Simulation summary

Crystal & Space group & System & Method & Remark & Result & lab value \\
\hline
La2Rh4FeBi3 & P-4m2 & - & MACE-MPA-0 (machine-learned potential) & not the ground state & bulk modulus 97 GPa & - \\
AlIn$_{2}$N$_{4}$Sc & I4/mmm & - & DFT-PBEsol & - & calculated smallest direct gap 1.621 eV & - \\
NiSe2 & Pbca & - & rVV10 & - & volume 18.2 Å³ per atom & NiSe2 (Pa-3): volume 17.65 Å³/atom (diffraction) \\
CsMnCl3 & Pm-3m & - & DFT-PBEsol & - & largest spin moment on one atom 4.310 μB; magnetocrystalline anisotropy (positive for an easy axis) 0.000 meV/atom; magnetocrystalline anisotropy per volume (positive for an easy axis) 0.000 MJ/m³; orbital moment of the most magnetic element 0.005 μB & - \\
AsAuSb & P2$_{1}$3 & - & DFT-r2SCAN & - & volume 22.8 Å³ per atom & - \\
BCdH$_{5}$ & C2/c & (001)-plane biaxial strain: -1% & SOGGA & - & volume 9.4 Å³ per atom & - \\
MgAl2Se4 & P-42m & P222 order & PET-OMat-S (machine-learned potential) & - & energy relative to the P-42m order -0.151 meV/atom & - \\
MgO$_{4}$V$_{2}$ & Fd$\bar{3}$m & in the unit cell of MgCo$_{2}$O$_{4}$ & PET-OMat-S (machine-learned potential) & - & shear modulus (Hill average) 24.86 GPa; Young's modulus (Hill average) 72.41 GPa; elastic constant C11 289.3 GPa; elastic constant C12 272.7 GPa; elastic constant C44 49.66 GPa; Poisson's ratio (Hill average) 0.457 & - \\
MoS$_{3}$TeW & - & two-dimensional (2D) nanosheet & DFT-r2SCAN & - & calculated smallest direct gap 1.528 eV & - \\
Al2B4As3PSb2 & Cm & +1.5% uniaxial strain along [010] & DFT-r2SCAN & - & volume 18.1 Å³ per atom & - \\
Al$_{4}$Ni$_{3}$Ru$_{2}$Ta & P4mm & - & SevenNet-0 (machine-learned potential) & - & elastic constant C44 60.57 GPa; Poisson's ratio (Hill average) 0.382; longitudinal speed of sound in a polycrystal 5.578 km/s; transverse speed of sound in a polycrystal 2.437 km/s; elastic Debye temperature 346.1 K & - \\
Br$_{6}$OsTl & R$\bar{3}$m & - & DFT-HSE06 & - & calculated band gap 1.32 eV & - \\
CP$_{4}$Si$_{2}$ & Aea2 & - & DFT-HSE06 & - & formation energy 0.33 eV per atom & - \\
Al$_{5}$As$_{4}$In$_{2}$P$_{3}$ & R3m & under 2 GPa pressure & DFT-PBEsol & - & hole mass (harmonic mean over directions) 0.269 m_e & - \\
Al$_{6}$InP$_{7}$ & R3m & - & MACE-MPA-0 (machine-learned potential) & - & formation energy -0.56 eV per atom & - \\
InPt$_{2}$SbTi$_{2}$ & I$\bar{4}$2d & - & MACE-MPA-0 (machine-learned potential) & - & volume 20.1 Å³ per atom & - \\
SSe$_{9}$Zr$_{5}$ & P3m1 & under 1.5 GPa pressure & rVV10 & - & volume 24.8 Å³ per atom & - \\
Br$_{2}$COS & P2$_{1}$/c & - & vdW-DF2 & doubtful & electron effective mass 2.85 electron masses & - \\
Cl$_{2}$Fe$_{2}$O$_{4}$Sr$_{3}$ & I4/mmm & - & HSEsol & - & volume 15.6 Å³ per atom & - \\
HfPt$_{8}$ & I4/mmm & - & GFN1-xTB (tight binding) & without LO-TO splitting & highest zone-center phonon 127 cm⁻¹ & - \\
Ag$_{2}$AuIn$_{4}$ & C2/m & - & DFT-r2SCAN & - & bulk modulus 60 GPa & - \\
Li2PbGeS3Se & Cm & - & B1WC & - & calculated band gap 2.88 eV & - \\
CdNi$_{5}$ & Cmmm & - & rVV10 & - & volume 12.5 Å³ per atom & - \\
AsC$_{4}$P$_{3}$Ti$_{2}$V$_{6}$ & Cm & - & SevenNet-0 (machine-learned potential) & - & formation energy -0.79 eV per atom & - \\
α-O$_{7}$V$_{2}$Zn$_{2}$ & - & - & DFT-PBEsol & doubtful & electron effective mass 2.50 electron masses & - \\
Au$_{2}$Ni$_{3}$PdTa$_{2}$ & Ibam & Ibam configuration, 25% heteroatomic pairs & SevenNet-l3i5 (machine-learned potential) & doubtful: it relaxed to a cell whose proportions differ from the given one's by over 8% & volume 14.6 Å³ per atom & - \\
Ag$_{4}$BrCl$_{2}$I & I$\bar{4}$ & - & DFT (LDA) & - & electron effective mass 0.20 electron masses & - \\
Cu2ZnSnSSe3 & P1 & -1.5% uniaxial strain along [001] & DFT-r2SCAN & - & lattice constant a 5.645 Å; lattice constant b 5.652 Å; lattice constant c 6.773 Å; density 5.444 g/cm³; mean distance to the nearest neighbour 2.359 Å; shortest distance from Zn to its first shell of neighbours 2.348 Å & - \\
Sr3Zn4Si2 & C2/m & - & PET-MAD-S 1.6 (machine-learned potential) & - & formation energy -0.42 eV per atom & - \\
Li4Nb4SO7 & Cm & +1.5% biaxial strain in the (001) plane & DFT-r2SCAN & - & lattice constant a 22.76 Å; lattice constant b 3.005 Å; lattice constant c 5.092 Å; density 5.303 g/cm³; mean distance to the nearest neighbour 2.110 Å; shortest distance from Nb to its first shell of neighbours 2.101 Å & - \\
Ag$_{6}$O$_{7}$Si$_{2}$ & C2/m & - & sX-LDA & - & calculated band gap 1.48 eV & - \\
YAuPd4 & F-43m & - & DFT-PBEsol & - & volume 16.9 Å³ per atom & - \\